DFT results

We ran MACE-MPA-0 (machine-learned potential) on Mo3Ge in P6_3/mmc, hexagonal and found that its volume is 15 A^3/atom. When RuCuZn2 in Fm-3m, cubic is calculated with DFT-PBEsol, the volume is 13 A^3/atom. When Sr3MnFeO7 in Cmcm, orthorhombic is calculated with DFT (r2SCAN) (remark: not the ground state), the volume is 12 A^3/atom. When BaGeAs2O8 in C2/m, monoclinic is calculated with DFT-PBEsol, the volume is 14 A^3/atom. We ran DFT (LDA) on Ga2AlN2P in Imm2, orthorhombic (+1% equibiaxial strain in (010)) and found that its volume is 14 A^3/atom. We ran DFT-PBEsol on CaCoRuSiGe in P4mm, tetragonal and found that its volume is 16 A^3/atom. When TiVNi8 in Pmmm, orthorhombic is calculated with SevenNet-l3i5 (machine-learned potential), the volume is 11 A^3/atom. When CdHgZn3Se5 in Imm2 is calculated with MACE-MPA-0+D3(BJ) (machine-learned potential), the volume is 25 A^3/atom. We ran DFT (LDA) on KCN in Pmmn, orthorhombic and found that its volume is 20 A^3/atom. We ran DFT-PBEsol on GdZn5 in P6/mmm and found that its volume is 16 A^3/atom. As measured, it has a volume of 17.63 Å³/atom (diffraction). We ran DFT-PBEsol on Cu2HgSiSeTe3 in Cm (Cm order with 67% unlike pairs) and found that its volume is 26 A^3/atom. We ran DFT-PBEsol on Rb2GeBr2I2 in I4/mmm, tetragonal (+2% equibiaxial strain in (001)) and found that its volume is 39 A^3/atom. When MgMn4S4Te in I-4m2, tetragonal is calculated with DFT (r2SCAN), the volume is 24 A^3/atom. We ran DFT-PBEsol on Co2FeNi3 in P4/mmm, tetragonal and found that its volume is 11 A^3/atom. When Ga5As2Sb3 in I-4m2, tetragonal (under uniaxial strain of +1.6% in the [110] direction) is calculated with DFT-PBEsol, the volume is 26 A^3/atom. We ran hybrid DFT (HSE06) on Zn2GeO4 in I-42d, tetragonal (P = 2.5 GPa) and found that its volume is 12 A^3/atom. When Zn2GeO4 (R-3) at ambient pressure is measured, the volume is 13.41 Å³/atom (diffraction). When IrGe2 in Fm-3m, cubic is calculated with MACE-MPA-0 (machine-learned potential), the volume is 17 A^3/atom. We ran PET-OMAD-S+D3(BJ) (machine-learned potential) on Cd6HgTe7 in R3m, rhombohedral and found that its volume is 33 A^3/atom. We ran WC on Ir2Ni in P-3m1 and found that its volume is 13 A^3/atom. We ran WC on NaCuPS4 in I-4 (remark: doubtful) and found that its volume is 22 A^3/atom. When Mg2TiO4 in Imma, orthorhombic (-1.6% equibiaxial strain in (010)) is calculated with PET-OMAD-S (machine-learned potential), the volume is 10 A^3/atom. When TiPt7 in I4/mmm, tetragonal is calculated with DFT-PBEsol, the volume is 15 A^3/atom. When Na2Sc2As2O in I4/mmm, tetragonal (under uniaxial strain of +1.2% in the [001] direction) is calculated with DFT (r2SCAN), the volume is 20 A^3/atom. We ran DFT (r2SCAN) on Ti3Si2GeN8 in Cm, monoclinic (P = 10 GPa) and found that its volume is 10 A^3/atom. We ran HSE06+D3 on C3H7PO2 in P-1, triclinic (P = 3 GPa) and found that its volume is 9 A^3/atom. When cubic perovskite CaMnO3 is calculated with SCAN+rVV10 (remark: not the ground state), the volume is 10 A^3/atom. When Ru13Sn3 in Pm-3m, cubic is calculated with DFT-PBEsol, the volume is 15 A^3/atom. We ran MACE-MPA-0 (machine-learned potential) on ZrGe2Si3N8 in Pm and found that its volume is 12 A^3/atom. When RbLiGeF6 in P312, trigonal is calculated with DFT (r2SCAN), the volume is 15 A^3/atom. When B3 MgTe (+1% equibiaxial strain in (110)) is calculated with WC, the volume is 34 A^3/atom. In the lab, unstrained MgTe (P63mc) shows a volume of 32.42 Å³/atom (diffraction). When Y2Zn2Cu in C2/m, monoclinic is calculated with PET-OMat-S (machine-learned potential), the volume is 21 A^3/atom. When IrCo3Ag in R3m, rhombohedral is calculated with DFT-PBEsol, the volume is 13 A^3/atom.